Computed values

Crystal & Space group & System & Method & Remark & Result & experiment \\
\hline
CaCoMnGe2 & I-4m2 & +0.5% biaxial strain in the (001) plane & DFT (PBEsol) & - & net magnetization 0.5 Bohr magnetons per atom & - \\
Zn₄Se₂STe & #6 & - & Stillinger-Weber (force field) & - & Debye temperature Θ_D from the average sound velocity 301.4 K & - \\
SrPbLaTaO₆ & #8 & lattice parameters set to BaSrLaTaO₆ values & HSE06 hybrid DFT & - & calculated bandgap energy 4.3 eV & - \\
Si₂TeS₃ & #8 & - & optPBE-vdW & - & ω_max(Γ) of the simulation cell 556.8 cm⁻¹ & - \\
CaCdOS & #186 & - & AM05 & - & conduction-band effective mass 0.25 m_0 & - \\
LaPdGa₂Si & #107 & - & MACE-MPA-0 (machine-learned potential) & - & elastic constant C44 45.92 GPa; VRH Poisson's ratio 0.308; polycrystalline longitudinal elastic wave velocity v_l 4.272 km/s; S-wave velocity of the polycrystalline material 2.251 km/s; Debye temperature Θ_D from the average sound velocity 277.3 K & - \\
BeAg₂TiS₄ & #121 & -2% uniaxial deformation along [100] & PET-OMat-S (machine-learned potential) & - & cell volume per atom 20 Å³/atom & - \\
HfZrTaN₃ & #15 & - & PET-OMAD-S (machine-learned potential) & - & cell volume per atom 11 Å³/atom & - \\
Cd₃Zn₄Se₇ & #160 & - & MACE-MPA-0+D3(BJ) (machine-learned potential) & without LO-TO splitting & ω_max(Γ) 230 cm⁻¹ & - \\
Cd₂Hg₂SeS₃ & #5 & - & vdW-DF3-opt2 & - & formation energy -0.4 eV per atom & - \\
Rb4SnPbAs4 & I222 & - & DFT (PBEsol) & doubtful & low-frequency dielectric constant 14 & - \\
TaV₂SiC₄ & #156 & biaxially strained by +2% in the (101̄0) plane, cell otherwise fixed & DFT (PBEsol) & without LO-TO splitting & ω_max(Γ) 695 cm⁻¹ & - \\
WMoTiC₃ & #174 & - & HSE06 hybrid DFT & - & cell volume per atom 10 Å³/atom & - \\
Ra₂SO & #44 & - & r2SCAN meta-GGA & - & avg. distance from S to its 6 NNs 3.252 Å & - \\
BaGaSiF & #129 & lattice parameters set to BaAlSiF values & PET-MAD-S 1.6 (machine-learned potential) & without LO-TO splitting & ω_max(Γ) 315 cm⁻¹ & - \\
TiAl & P4/mmm & - & r2SCAN meta-GGA & - & density of states within about 0.2 eV of the Fermi energy 0.800 states/eV per atom & - \\
WTiV₂C₄ & #25 & - & DFT (PBEsol) & - & cell volume per atom 10 Å³/atom & - \\
wurtz-stannite AgCd2GaSe4 & Pmn21 & - & HSE06 hybrid DFT & - & formation energy -0.7 eV per atom & - \\
Ga₂Ge₂TeS & #10 & - & rVV10 & - & shear modulus (VRH average) 15.18 GPa; Hill Young's modulus E_H 39.80 GPa; ω_max(Γ) of the simulation cell 283.7 cm⁻¹; alloy formation enthalpy from the R3̄m parent compounds GaGeTe and GaGeS 0.908 meV/atom; VRH Poisson's ratio 0.311 & - \\
ScRuGa & #63 & - & DFT (PBEsol) & - & formation energy -0.6 eV per atom & - \\
La₃Tl₂Ga & #164 & - & HSE03 & - & density of states within about 0.4 eV of the Fermi energy 0.611 states/eV per atom & - \\
GaAlN₂ & #166 & 3 GPa & TPSSh & - & calculated bandgap energy 3.5 eV & - \\
B2 CoAl & Pm-3m & +3% shear strain between [001] and [110] & DFT-LDA & without LO-TO splitting & ω_max(Γ) 375 cm⁻¹ & - \\
IrPtCuAl & F-43m & - & WC & - & formation energy -0.5 eV per atom & - \\
In₄BP₄Bi & #44 & - & DFT (PBEsol) & - & formation energy 0.1 eV per atom & - \\
chalcopyrite MgSiAs₂ & #122 & - & r2SCAN meta-GGA & - & a 5.912 Å; unit cell dimension c 10.70 Å; volumetric mass density 3.592 g cm⁻³; average distance from each atom to its closest neighbor 2.424 Å; avg. distance from Si to its 4 NNs 2.360 Å & a = 5.908, c = 10.6 Å \\
AgInTe₂ & #121 & +0.5% (110) biaxial strain & r2SCAN meta-GGA & - & strain perpendicular to the (110) plane -0.069 % & - \\
IrSi & #129 & - & DFT (PBEsol) & doubtful: the cell is unstable against strain in DFT & elastic constant C11 173.6 GPa; elastic constant C12 353.4 GPa; elastic constant C13 181.6 GPa; elastic constant C33 315.8 GPa; elastic constant C44 73.47 GPa & - \\
BaCuGa & P4/nmm & on the lattice of BaPdGa & vdW-DF-C09 & - & density of states within about 0.2 eV of the Fermi energy 0.877 states/eV per atom & - \\
CaMg₂Ag₂ & #139 & +2% (100) biaxial strain & r2SCAN meta-GGA & doubtful: the k-mesh, or the interpolation on it, may be too coarse; without LO-TO splitting & ω_max(Γ) 281 cm⁻¹ & - \\
Sc₄Zr₂Bi₂ON & #139 & - & HSE06 hybrid DFT & - & formation energy -1.1 eV per atom & - \\
Pb₂Si₃ & #12 & - & PET-OMat-S (machine-learned potential) & - & wavenumber of the lowest-lying optical phonon at the Brillouin zone centre (negative if imaginary) 33.63 cm⁻¹ & - \\